r2SCAN+rVV10 predicts that Ni2NbSn [Fm-3m] has a volume of 14.4 A^3/atom. Experiment gives it a volume of 14.58 Å³/atom (diffraction).
optB88-vdW predicts that GdFe3(BO3)4 [R32] has a volume of 10.2 A^3/atom. As measured, GdFe3(BO3)4 (R32) has a volume of 9.87 Å³/atom (297 K, diffraction).
AM05 predicts that hexagonal vanadium disilicide has a volume of 12.4 A^3/atom. In experiments on it, the volume is 12.82 Å³/atom (diffraction).
DFT-LDA predicts that monoclinic tetrahydroxydiboron (H4B2O4) [#14] has a volume of 7.9 A^3/atom. In the lab, it shows a volume of 8.98 Å³/atom (273 K, diffraction).
PBE0 gives trigonal CaMg2Bi2 [#164] a volume of 30.1 A^3/atom. In experiments on it, the volume is 29.57 Å³/atom (173 K, diffraction).
r2SCAN+D3 gives hexagonal Gd5Si3 [#193] a volume of 25.1 A^3/atom. Experimentally, it has a volume of 25.19 Å³/atom (diffraction).
vdW-DF2 predicts that MnP-type IrSi [Pnma] has a volume of 15.9 A^3/atom. In the lab, IrSi (Pnma) shows a volume of 13.99 Å³/atom (diffraction).
r2SCANh gives cubic cerium hexaboride (CeB6) [#221] a volume of 10.1 A^3/atom. Measurements on CeB6 (Pm-3m) find a volume of 10.12 Å³/atom (165 K, diffraction).